Computed values

Crystal, Case, Functional, Atomic volume [Å³ per atom], measured
monoclinic zirconia, +1.6% equibiaxial strain in (100), PET-MAD-S 1.6 (machine-learned potential), 12.0, unstrained ZrO2 (P21/c): volume = 11.72 Å³/atom (diffraction)